PdHfSi (Pnma, orthorhombic) | DFT (PBEsol) | E<sub>f</sub> -1.03 eV atom⁻¹
Li4H3Cl (Pm-3m) | PBE+D3(BJ) (remark: doubtful: it includes the strain energy of another functional's geometry) | E<sub>f</sub> -0.73 eV atom⁻¹
InB<sub>3</sub>P<sub>4</sub> (P-4m2, tetragonal) | r²SCAN+D3(BJ) (remark: doubtful: it includes the strain energy of another functional's geometry) | E<sub>f</sub> -0.19 eV atom⁻¹
In3BSb4 (P-43m) | DFT (PBEsol) | E<sub>f</sub> 0.17 eV atom⁻¹
HgCdSSe (P3m1, trigonal) | DFT (PBEsol) | E<sub>f</sub> -0.38 eV atom⁻¹
Al<sub>3</sub>Sr<sub>2</sub>BaSi<sub>3</sub>H<sub>3</sub> (R3, rhombohedral) | optB88-vdW (remark: doubtful: it includes the strain energy of another functional's geometry) | E<sub>f</sub> -0.54 eV atom⁻¹
C15 Al<sub>2</sub>Ca (Fd-3m, cubic) | DFT (PBEsol) | E<sub>f</sub> -0.34 eV atom⁻¹; vs expt.: formation enthalpy = -100 kJ/mol
copper indium telluride (CuInTe<sub>2</sub>) (I-42d, tetragonal) | DFT (PBEsol) | E<sub>f</sub> -0.22 eV atom⁻¹; vs expt.: formation enthalpy = -107.1 kJ/mol
PbZnY (F-43m, cubic) | DFT (PBEsol) | E<sub>f</sub> -0.28 eV atom⁻¹
TiMoC<sub>2</sub> (P-3m1, trigonal) | r2SCAN meta-GGA | E<sub>f</sub> -0.30 eV atom⁻¹
Pb2SnSTe2 (P-3m1) | DFT (PBEsol) | E<sub>f</sub> -0.39 eV atom⁻¹
HfTaC2 (P4/nmm) | DFT-LDA (remark: doubtful: it includes the strain energy of another functional's geometry) | E<sub>f</sub> -0.92 eV atom⁻¹
Sn<sub>3</sub>Ag (P-3m1, trigonal) | DFT (PBEsol) | E<sub>f</sub> 0.05 eV atom⁻¹
Be<sub>7</sub>Hf (P-6m2, hexagonal) | PET-OMAD-S (machine-learned potential) | E<sub>f</sub> 0.23 eV atom⁻¹
vacancy-ordered double perovskite Cs2SnCl6 (Fm-3m) | SCAN (remark: doubtful: it includes the strain energy of another functional's geometry) | E<sub>f</sub> -1.78 eV atom⁻¹
CsCl-type ruthenium aluminide | PW91 | E<sub>f</sub> -0.66 eV atom⁻¹; vs expt.: formation enthalpy = -120 kJ/mol
InAl2P2As (P3m1) | DFT (PBEsol) | E<sub>f</sub> -0.38 eV atom⁻¹
silica (SiO<sub>2</sub>) (Cc, monoclinic) | MACE-MPA-0 (machine-learned potential) | E<sub>f</sub> -2.98 eV atom⁻¹; vs expt.: formation enthalpy = -907.4 kJ/mol (298.15 K, assessed thermochemical data)
InBPSb (P3m1, trigonal) | PET-OMAD-S (machine-learned potential) | E<sub>f</sub> 0.13 eV atom⁻¹
AgRhRu<sub>2</sub> (P3m1, trigonal) | r2SCAN meta-GGA | E<sub>f</sub> 0.20 eV atom⁻¹
ScAgS<sub>2</sub> (R-3m, rhombohedral) | MACE-MPA-0 (machine-learned potential) | E<sub>f</sub> -1.18 eV atom⁻¹
RuWN (P4/nmm, tetragonal) | vdW-DF (remark: doubtful: it includes the strain energy of another functional's geometry) | E<sub>f</sub> -0.13 eV atom⁻¹
LiZnPS4 (I-4) | r²SCAN+D4 (remark: doubtful: it includes the strain energy of another functional's geometry) | E<sub>f</sub> -0.85 eV atom⁻¹
InGa3Sb4 (P-4m2) | DFT (PBEsol) | E<sub>f</sub> -0.09 eV atom⁻¹
Ga<sub>3</sub>AlP<sub>4</sub> (P-43m, cubic) | DFT-LDA (remark: doubtful: it includes the strain energy of another functional's geometry) | E<sub>f</sub> -0.45 eV atom⁻¹
Al<sub>2</sub>SrSi<sub>2</sub> (P-3m1, trigonal) | DFT (PBEsol) | E<sub>f</sub> -0.31 eV atom⁻¹
CdPb<sub>2</sub>STe<sub>2</sub> (P-3m1, trigonal) | PET-OMAD-S (machine-learned potential) | E<sub>f</sub> -0.39 eV atom⁻¹
NiAs-type cobalt arsenide | DFT (PBE) (remark: doubtful: it includes the strain energy of another functional's geometry) | E<sub>f</sub> -0.23 eV atom⁻¹; vs expt.: CoAs (CoP type, Pnma): formation enthalpy = -13.6 kcal/mol (298 K)
Sn<sub>2</sub>Ni<sub>3</sub>P<sub>2</sub> (R-3m, rhombohedral) | PW91 (remark: doubtful: it includes the strain energy of another functional's geometry) | E<sub>f</sub> -0.24 eV atom⁻¹
BeHf<sub>3</sub> (P6<sub>3</sub>/mmc, hexagonal) | DFT (PBE) (remark: doubtful: it includes the strain energy of another functional's geometry) | E<sub>f</sub> 0.15 eV atom⁻¹
RuCuAgTi (P4mm, tetragonal) | MACE-MPA-0 (machine-learned potential) | E<sub>f</sub> -0.09 eV atom⁻¹
CdInGaTe4 (I-4) | PET-OMAD-S (machine-learned potential) | E<sub>f</sub> -0.33 eV atom⁻¹